| formula | space group | case | functional | remark | result | experimental value |
|---|---|---|---|---|---|---|
| IY | P-3m1 | - | rVV10 | - | second-order elastic constant C13 11.45 GPa; second-order elastic constant C33 45.28 GPa; second-order elastic constant C44 7.06 GPa; Poisson's ratio (Voigt–Reuss–Hill average) 0.326 | - |
| Al2AsSb | R3m | - | PBE | - | second-order elastic constant C13 28.71 GPa; second-order elastic constant C33 115.0 GPa; second-order elastic constant C44 29.37 GPa | - |
| In2GaAlSb4 | P-42m | - | PBE | doubtful | second-order elastic constant C13 30.59 GPa; second-order elastic constant C33 63.54 GPa; second-order elastic constant C44 28.19 GPa | - |
| Al3As2Sb | P3m1 | - | PBEsol | - | second-order elastic constant C13 32.82 GPa; second-order elastic constant C33 134.1 GPa; second-order elastic constant C44 26.87 GPa; Poisson's ratio (Voigt–Reuss–Hill average) 0.277; empirical Vickers hardness estimate 5.076 GPa; polycrystalline P-wave velocity 5.284 km s⁻¹ | - |
| N2SiZn | P3m1 | - | PBE | - | second-order elastic constant C13 76.82 GPa; second-order elastic constant C33 367.4 GPa; second-order elastic constant C44 72.17 GPa | - |
| AuInSb2 | R3m | - | PBE | - | second-order elastic constant C13 40.27 GPa; second-order elastic constant C33 52.84 GPa; second-order elastic constant C44 2.00 GPa; Poisson's ratio (Voigt–Reuss–Hill average) 0.462; polycrystalline P-wave velocity 2.683 km s⁻¹; vt (polycrystal) 0.714 km s⁻¹ | - |
| WC | P63mc | - | PBE | - | second-order elastic constant C13 218.7 GPa; second-order elastic constant C33 568.3 GPa; second-order elastic constant C44 37.26 GPa; Poisson's ratio (Voigt–Reuss–Hill average) 0.388; polycrystalline P-wave velocity 5.234 km s⁻¹; vt (polycrystal) 2.244 km s⁻¹ | WC (P-6m2): Poisson's ratio 0.21 (ceramic, typical value), longitudinal speed of sound 7.18 km/s (ceramic, 98.5% dense, sound velocity measurement), transverse speed of sound 4.18 km/s (ultrasonic) |
| CGePb2 | P3m1 | - | PBEsol | - | second-order elastic constant C13 42.54 GPa; second-order elastic constant C33 95.29 GPa; second-order elastic constant C44 15.14 GPa; Poisson's ratio (Voigt–Reuss–Hill average) 0.356; polycrystalline P-wave velocity 3.076 km s⁻¹; vt (polycrystal) 1.454 km s⁻¹ | - |
| O2Sc2Se | I-4m2 | - | LDA | - | second-order elastic constant C13 87.13 GPa; second-order elastic constant C33 198.4 GPa; second-order elastic constant C44 14.95 GPa; Poisson's ratio (Voigt–Reuss–Hill average) 0.397 | - |
| BiLi6NaO6 | R-3m | - | PBE | - | second-order elastic constant C13 48.37 GPa; second-order elastic constant C33 164.8 GPa; second-order elastic constant C44 36.86 GPa; Poisson's ratio (Voigt–Reuss–Hill average) 0.355; polycrystalline P-wave velocity 5.372 km s⁻¹; vt (polycrystal) 2.548 km s⁻¹ | - |
| Al2SeTe | P6_3mc | - | rev-vdW-DF2 | - | second-order elastic constant C13 9.06 GPa; second-order elastic constant C33 33.00 GPa; second-order elastic constant C44 7.87 GPa; Poisson's ratio (Voigt–Reuss–Hill average) 0.252 | - |
| Al2AsBi | P3m1 | on the lattice of Al2AsSb | PBE | doubtful | second-order elastic constant C13 32.61 GPa; second-order elastic constant C33 119.6 GPa; second-order elastic constant C44 21.82 GPa | - |
| wurtzite CdSe | P6_3mc | - | PBE | - | second-order elastic constant C13 31.15 GPa; second-order elastic constant C33 74.64 GPa; second-order elastic constant C44 12.65 GPa; Poisson's ratio (Voigt–Reuss–Hill average) 0.353; polycrystalline P-wave velocity 3.500 km s⁻¹; vt (polycrystal) 1.667 km s⁻¹ | C13 39.3 GPa (at room temperature, on a single crystal), C33 83.55 GPa (hexagonal, single crystal, 298 K), C44 13.15 GPa (single crystal, 300 K), Poisson's ratio 0.37, longitudinal speed of sound 3.86 km/s (300 K), transverse speed of sound 1540 m/s (hexagonal, class 6mm, piezoelectrically stiffened shear mode v4D) |
| HfN2V | P-6m2 | - | optB88-vdW | - | second-order elastic constant C13 143.4 GPa; second-order elastic constant C33 593.6 GPa; second-order elastic constant C44 112.1 GPa; Poisson's ratio (Voigt–Reuss–Hill average) 0.274; polycrystalline P-wave velocity 6.676 km s⁻¹; vt (polycrystal) 3.725 km s⁻¹ | - |
| BrCs2F | P4/mbm | - | vdW-DF-C09 | - | second-order elastic constant C13 12.54 GPa; second-order elastic constant C33 49.05 GPa; second-order elastic constant C44 9.64 GPa; Poisson's ratio (Voigt–Reuss–Hill average) 0.296; polycrystalline P-wave velocity 2.737 km s⁻¹; vt (polycrystal) 1.474 km s⁻¹ | - |
| AlSb2Sc | P4/mmm | - | PBEsol | - | second-order elastic constant C13 32.65 GPa; second-order elastic constant C33 118.5 GPa; second-order elastic constant C44 10.41 GPa; Poisson's ratio (Voigt–Reuss–Hill average) 0.340; polycrystalline P-wave velocity 4.283 km s⁻¹; vt (polycrystal) 2.110 km s⁻¹ | - |
| F2STa | P4/mmm | - | PBEsol | - | second-order elastic constant C13 21.50 GPa; second-order elastic constant C33 387.0 GPa; second-order elastic constant C44 28.18 GPa; Poisson's ratio (Voigt–Reuss–Hill average) 0.321; polycrystalline P-wave velocity 5.786 km s⁻¹; vt (polycrystal) 2.969 km s⁻¹ | - |
| Sc3Y2GaN6 | R3 | - | PBE | - | second-order elastic constant C13 97.90 GPa; second-order elastic constant C33 134.4 GPa; second-order elastic constant C44 97.54 GPa; Poisson's ratio (Voigt–Reuss–Hill average) 0.331; polycrystalline P-wave velocity 6.671 km s⁻¹; vt (polycrystal) 3.353 km s⁻¹ | - |
| CGa2S | R3m | - | vdW-DF2 | - | second-order elastic constant C13 21.34 GPa; second-order elastic constant C33 91.63 GPa; second-order elastic constant C44 25.90 GPa | - |
| AlIn5N6 | P31m | - | r²SCAN | - | second-order elastic constant C13 94.91 GPa; second-order elastic constant C33 257.0 GPa; second-order elastic constant C44 58.87 GPa; Poisson's ratio (Voigt–Reuss–Hill average) 0.309; empirical Vickers hardness estimate 9.938 GPa; polycrystalline P-wave velocity 6.056 km s⁻¹ | - |
| CCl2Co2 | P-3m1 | - | rVV10 | - | second-order elastic constant C13 20.28 GPa; second-order elastic constant C33 62.50 GPa; second-order elastic constant C44 7.14 GPa; largest local magnetic moment (spin contribution) 0.791 μB; Poisson's ratio (Voigt–Reuss–Hill average) 0.360 | - |
| Bi2Co2TiZr | P-4m2 | - | PBEsol | - | second-order elastic constant C13 75.19 GPa; second-order elastic constant C33 254.6 GPa; second-order elastic constant C44 46.33 GPa; Poisson's ratio (Voigt–Reuss–Hill average) 0.300; polycrystalline P-wave velocity 4.644 km s⁻¹; vt (polycrystal) 2.481 km s⁻¹ | - |
| HgS2Zn | P3m1 | - | PBE | - | second-order elastic constant C13 38.61 GPa; second-order elastic constant C33 115.1 GPa; second-order elastic constant C44 19.28 GPa; Poisson's ratio (Voigt–Reuss–Hill average) 0.332; polycrystalline P-wave velocity 3.833 km s⁻¹; vt (polycrystal) 1.922 km s⁻¹ | - |
| Ga2AlN3 | I-4m2 | - | r²SCAN | - | second-order elastic constant C13 156.1 GPa; second-order elastic constant C33 288.8 GPa; second-order elastic constant C44 170.3 GPa; Poisson's ratio (Voigt–Reuss–Hill average) 0.254; empirical Vickers hardness estimate 17.86 GPa; polycrystalline P-wave velocity 8.295 km s⁻¹ | - |
| Cd3MgS2Se2 | P3m1 | - | PBEsol | - | second-order elastic constant C13 40.76 GPa; second-order elastic constant C33 85.26 GPa; second-order elastic constant C44 13.64 GPa; Poisson's ratio (Voigt–Reuss–Hill average) 0.370; polycrystalline P-wave velocity 4.048 km s⁻¹; vt (polycrystal) 1.838 km s⁻¹ | - |
| Ag3Br2I | P-3m1 | - | PBE | - | second-order elastic constant C13 31.16 GPa; second-order elastic constant C33 46.83 GPa; second-order elastic constant C44 9.34 GPa | - |
| In2GaAlS6 | P-6m2 | - | PBEsol | - | second-order elastic constant C13 48.32 GPa; second-order elastic constant C33 152.5 GPa; second-order elastic constant C44 40.05 GPa; Poisson's ratio (Voigt–Reuss–Hill average) 0.338; polycrystalline P-wave velocity 5.428 km s⁻¹; vt (polycrystal) 2.685 km s⁻¹ | - |
| BeSeTeZn | P3m1 | - | PBE | - | second-order elastic constant C13 26.20 GPa; second-order elastic constant C33 127.7 GPa; second-order elastic constant C44 26.47 GPa | - |
| CdF4Sn | R-3m | - | PBE | - | second-order elastic constant C13 69.69 GPa; second-order elastic constant C33 115.6 GPa; second-order elastic constant C44 31.34 GPa; Poisson's ratio (Voigt–Reuss–Hill average) 0.383; polycrystalline P-wave velocity 4.408 km s⁻¹; vt (polycrystal) 1.918 km s⁻¹ | - |
| AlB2-type B2Ta | P6/mmm | - | r²SCAN | - | second-order elastic constant C13 209.0 GPa; second-order elastic constant C33 470.6 GPa; second-order elastic constant C44 220.1 GPa; Poisson's ratio (Voigt–Reuss–Hill average) 0.230; polycrystalline P-wave velocity 6.960 km s⁻¹; vt (polycrystal) 4.121 km s⁻¹ | - |
| AlGa2N4Sc | P-42m | - | PBEsol | - | second-order elastic constant C13 143.7 GPa; second-order elastic constant C33 225.1 GPa; second-order elastic constant C44 105.2 GPa | - |
| ZrN | P63/mmc | on the lattice of TaN | r²SCAN | - | second-order elastic constant C13 269.9 GPa; second-order elastic constant C33 763.3 GPa; second-order elastic constant C44 135.9 GPa; Poisson's ratio (Voigt–Reuss–Hill average) 0.323; polycrystalline P-wave velocity 8.805 km s⁻¹; vt (polycrystal) 4.500 km s⁻¹ | unstrained ZrN (Fm-3m): Poisson's ratio 0.25 |